{"formula": "wurtzite cadmium(II) telluride", "xc": "PBEsol", "remark": "without LO-TO splitting", "top zone-centre optical mode [cm-1]": 145, "measured": "CdTe (F-43m): highest zone-centre phonon = 141 cm⁻¹ (Raman scattering)"}
{"formula": "rhombohedral BiKTe2", "sg": "R-3m, no. 166", "case": "+0.8% biaxial strain parallel to (0001)", "xc": "r2SCAN", "remark": "without LO-TO splitting", "top zone-centre optical mode [cm-1]": 127}
{"formula": "tetragonal Al3Y2N5", "sg": "I4/mmm, no. 139", "xc": "PBEsol", "remark": "without LO-TO splitting", "top zone-centre optical mode [cm-1]": 854}
{"formula": "tetragonal ordered Ba0.5Ca0.5SnO3", "sg": "P4/mmm, no. 123", "xc": "rigid-ion Morse (force field)", "remark": "without LO-TO splitting", "top zone-centre optical mode [cm-1]": 790}
{"formula": "orthorhombic BN (boron nitride)", "sg": "Fmm2, no. 42", "xc": "LDA", "remark": "without LO-TO splitting", "top zone-centre optical mode [cm-1]": 1387, "measured": "BN (hexagonal, AA' stacking, P63/mmc): highest zone-centre phonon = 1366 cm⁻¹ (Raman spectroscopy)"}
{"formula": "cubic Re2MoTi", "sg": "Fm-3m, no. 225", "case": "-2% biaxial strain parallel to (110)", "xc": "PET-OMat-S (machine-learned potential)", "remark": "without LO-TO splitting", "top zone-centre optical mode [cm-1]": 298}
{"formula": "trigonal ordered GaP0.375As0.25Sb0.375", "sg": "P3m1, no. 156", "xc": "PET-MAD-S 1.6 (machine-learned potential)", "remark": "without LO-TO splitting", "top zone-centre optical mode [cm-1]": 361}
{"formula": "Mg6Sb3As", "sg": "R-3m", "xc": "MACE-MPA-0 (machine-learned potential)", "remark": "without LO-TO splitting", "top zone-centre optical mode [cm-1]": 262}
{"formula": "wurtzite zinc monosulfide", "xc": "r2SCAN+D4", "remark": "without LO-TO splitting", "top zone-centre optical mode [cm-1]": 345, "measured": "ZnS (F-43m): highest zone-centre phonon = 277.5 cm⁻¹ (16 K, Raman scattering)"}
{"formula": "zinc-blende Si0.5Ge0.5", "case": "+3.38% shear, axes [110] and [001]", "xc": "PBEsol", "remark": "without LO-TO splitting", "top zone-centre optical mode [cm-1]": 412, "measured": "Si0.5Ge0.5 (diamond-type random alloy, Fd-3m): highest zone-centre phonon = 490 cm⁻¹ (film, 300 K, Raman scattering)"}
{"formula": "trigonal ordered Al0.5In0.5N", "sg": "P3m1, no. 156", "xc": "PBEsol", "remark": "without LO-TO splitting", "top zone-centre optical mode [cm-1]": 707}
{"formula": "monoclinic Pb3MgS2Se2", "sg": "Cm, no. 8", "xc": "PET-OMAD-S (machine-learned potential)", "remark": "without LO-TO splitting", "top zone-centre optical mode [cm-1]": 212}